Hf$_2$PbBaO$_6$ (P4/mmm, #123) | MS2 (remark: doubtful: it includes the strain energy of another functional's geometry) | formation energy: -3.10 eV per atom
AlBN$_2$ (P-6m2, #187) | LDA (remark: doubtful: it relaxed to a cell whose proportions differ from the given one's by over 8%) | formation energy: -0.89 eV per atom
MoSeTe, sheet, -1.5% uniaxial strain along a shortest lattice vector | HSE06@PBE | calculated band gap: 1.82 eV
Ti$_2$SrBaO$_6$ (Fm-3m, #225), (001)-plane biaxial strain: +1.2% | GGA-PBEsol | electron effective mass: 0.57 electron masses
MnFeAs (P4/nmm) | GGA-PBE | lattice constant a: 3.732 Å | lattice constant c: 5.842 Å | density: 7.582 g/cm³ | mean distance to the nearest neighbour: 2.406 Å; vs experimental value: a = 3.735, c = 6.035 Å (Cu2Sb type)
Sb$_2$STe$_2$ (R3m, #160) | LDA | hole mass (harmonic mean over directions): 0.254 m_e
ZrSiO$_4$ (Cmmm, #65), at a pressure of 12 GPa | MACE-MPA-0 (machine-learned potential) | volume: 10.0 Å³ per atom; vs experimental value: ZrSiO4 (I41/amd) at ambient pressure: volume = 10.94 Å³/atom (diffraction)
Al5As3Sb2 (Imm2), on the lattice of Ga5As3Sb2 | GGA-PBEsol | calculated band gap: 0.76 eV
rock-salt CaSe (Fm-3m) | HSE | calculated band gap: 2.95 eV; vs experimental value: band gap = 3.85 eV (NaCl structure, 2 K, indirect, X-Gamma)
ordered SnSe$_{0.25}$S$_{0.75}$ (Pm-3m, #221) | GGA-PBEsol | density: 5.559 g/cm³ | mean distance to the nearest neighbour: 2.895 Å | lattice constant a: 5.791 Å | mean distance from the Sn site to its 6 nearest neighbours: 2.895 Å
SnSi3 (Pmma), on the lattice of GeSi3 | r²SCAN | density of states within about 0.2 eV of the Fermi level: 0.081 states/eV per atom
GeInSbS$_4$ (I-4m2, #119) | GGA-PBE | density: 4.557 g/cm³ | mean distance to the nearest neighbour: 2.610 Å | lattice constant a: 5.480 Å | lattice constant c: 10.62 Å | mean distance from the In site to its 6 nearest neighbours: 2.685 Å
SiGe (P3m1), +2.4% uniaxial strain along [11-20] | GGA-PBEsol | mean transverse strain: -0.489 %
In$_3$BiSe$_2$Te$_4$ (Cm, #8) | PBE+D3(BJ) (remark: doubtful) | density of states within about 0.2 eV of the Fermi level: 0.213 states/eV per atom
ordered K$_{0.5}$Li$_{0.5}$S (P6$_3$/mmc, #194) | SevenNet-0 (machine-learned potential) | formation energy: -0.92 eV per atom
NbTa$_2$VC$_4$ (Pmm2, #25) | GGA-PBEsol (remark: doubtful: the average over energy may be far from the value at the Fermi level itself, and can even change the other way) | density of states within about 0.2 eV of the Fermi level: 0.408 states/eV per atom